| Compound | Space group | experimental value | Functional | Result |
|---|---|---|---|---|
| Rh6Pa2B | P4/mmm | - | r2SCAN meta-GGA | formation energy from the elements -0.92 eV atom⁻¹ |
| sodium iron trifluoride | R-3 | - | DFT (PBE) | total magnetic moment per atom 0.00 μ_B/atom |
| TaCrBa2O6 | Fm-3m | - | r2SCAN+U | spontaneous magnetization 0.00 T |
| uranium nitride bromide | Cmme | UNBr (P4/nmm): volume 20.61 Å³/atom (diffraction) | r2SCAN+rVV10 | cell volume per atom 20.9 Å³/atom |